Calculations on Ga2La in No. 191 with PBE yield a volume of 24.1 Å³ per atom. As measured, Ga2La (P6/mmm) has a volume of 23.72 Å³/atom (293 K, diffraction). Calculations on NbW3S8 in P-6m2 with GFN1-xTB (tight binding) yield a bulk modulus of 60 GPa. With PBEsol, we obtain for thallous chloride in No. 63 a lattice constant a of 4.192 Å, a lattice constant b of 11.88 Å, a lattice constant c of 4.664 Å, a density of 6.859 g/cm³, a mean distance to the nearest neighbour of 2.945 Å and a shortest distance from Tl to its first shell of neighbours of 2.945 Å. In the lab, TlCl (CsCl type (B2), Pm-3m) shows a density of 7 g/cm³. Calculations on ordered Sn0.125Si0.875 in No. 38 (+2% biaxial strain in the (001) plane) with LDA (remark: without LO-TO splitting) yield a highest zone-center phonon of 484 cm⁻¹. Calculations on ordered Ge0.2Si0.8C in No. 44 (at 4 GPa) with GFN1-xTB (tight binding) yield a volume of 11.2 Å³ per atom. With GFN1-xTB (tight binding), we obtain for ordered Sn0.1Ge0.2Si0.7 in No. 160 (remark: without LO-TO splitting) a highest zone-center phonon of 468 cm⁻¹. Calculations on SiSn in Pm-3m with optB88-vdW yield a density of states within about 0.2 eV of the Fermi level of 0.569 states/eV per atom, a mean Fermi velocity of 13.43 10⁵ m/s and an energy relative to the I-4m2 structure of 137.3 meV/atom. With PBEsol, we obtain for CuH3K in No. 140 (+2.4% uniaxial strain along [110]) (remark: doubtful: the cells may differ in a second way, such as a distortion that only some of them made, so their differences needn't come from the stated change) an energy relative to the unstrained cell of -0.364 meV/atom and a uniaxial stress, positive in tension of -0.031 GPa. Calculations on SSeTeZn3 in No. 8 (-1.6% uniaxial strain along [010]) with revPBE+D3(BJ) yield a volume of 23.4 Å³ per atom. Calculations on lithium bismuthate in No. 148 (on the lattice of LiNbO3) with PBEsol yield a calculated band gap of 1.54 eV. Experiment gives unstrained LiBiO3 (Pccn) an optical gap of 1.8 eV (diffuse reflectance). Calculations on AlGaO8Sc2Si in No. 8 with r²SCAN yield a calculated band gap of 4.24 eV. With PBEsol, we obtain for CsS3Ta in No. 186 (+1% biaxial strain in the (0001) plane) a volume of 27.5 Å³ per atom. With MACE-MPA-0+D3(BJ) (machine-learned potential), we obtain for Ag5F3I2 in Immm (at 3 GPa) a volume of 18.4 Å³ per atom. With r²SCAN, we obtain for LaSe4Ta in No. 36 (at 1.5 GPa) a volume of 25.8 Å³ per atom. With LDA, we obtain for manganese gallium selenide in No. 121 (-1.6% biaxial strain in the (001) plane) a magnetic moment of 0.00 μB per atom. Calculations on Fe3GaZr2 in No. 194 (+0.8% biaxial strain in the (10-10) plane) with PBEsol yield a magnetic moment of 0.59 μB per atom. With PBE, we obtain for HfN3TiV in No. 156 (+1.6% biaxial strain in the (11-20) plane) (remark: doubtful) a strain normal to the (11-20) plane of -1.073 %. Calculations on hexagonal Co2Ge in P63/mmc (at 10 GPa) with rev-vdW-DF2 yield a density of states within about 0.2 eV of the Fermi level of 1.004 states/eV per atom. With PBE, we obtain for LiVF4 in I41md (+2.4% biaxial strain in the (100) plane) a magnetic moment of 0.33 μB per atom. With PBEsol, we obtain for NbAs2 in C2/m (started as C2/m) a shear modulus (Hill average) of 98.67 GPa and a Young's modulus (Hill average) of 239.6 GPa. Calculations on Al6Co5Pd in No. 12 with MACE-MPA-0 (machine-learned potential) yield a formation energy of -0.61 eV per atom. Calculations on MgRu6As2P2 in Amm2 (-1% biaxial strain in the (001) plane) with PBE yield a density of states within about 0.4 eV of the Fermi level of 0.623 states/eV per atom, an energy relative to the unstrained cell of 3.175 meV/atom and a mean in-plane stress, positive in tension of -3.298 GPa. With PBEsol, we obtain for γ-NOTa (-1.5% uniaxial strain along [010]) an electron effective mass of 0.75 electron masses. Calculations on anti-Ruddlesden-Popper Sr4Sb2O in I4/mmm with MACE-MPA-0+D3(BJ) (machine-learned potential) yield a volume of 29.8 Å³ per atom. Calculations on LaCoAl2 in Cmmm (+2% biaxial strain in the (001) plane) with PBEsol yield a density of states within about 0.2 eV of the Fermi level of 0.948 states/eV per atom, an energy relative to the unstrained cell of 4.859 meV/atom and a mean in-plane stress, positive in tension of 1.521 GPa. With MACE-MPA-0 (machine-learned potential), we obtain for sulphur in No. 152 (remark: doubtful: it relaxed to a cell whose proportions differ from the given one's by over 8%) a bulk modulus of 8 GPa. When S (Fddd) is measured, the bulk modulus is 7.8 GPa (298 K). Calculations on CNNb2 in No. 6 (-3% biaxial strain in the (100) plane) with r²SCAN (remark: doubtful: the k-mesh, or the interpolation on it, may be too coarse) yield a shortest distance from Nb to its first shell of neighbours of 2.107 Å. With vdW-DF-C09, we obtain for HgO3Zn2 in No. 146 (+3.6% biaxial strain in the (0001) plane) an energy relative to the unstrained cell of 13.35 meV/atom and a mean in-plane stress, positive in tension of 4.276 GPa. Calculations on FeO2Zn in No. 123 with PW91 yield a calculated band gap of 0.00 eV. With PBE+U, we obtain for Fe2O8PbV3 in No. 40 a largest spin moment on one atom of 3.730 μB. Calculations on BaO6PbSn2 in No. 123 (at 15 GPa) with PBEsol yield a volume of 12.8 Å³ per atom. Calculations on AlAs3Ga2 in No. 119 with LDA yield a volume of 22.5 Å³ per atom.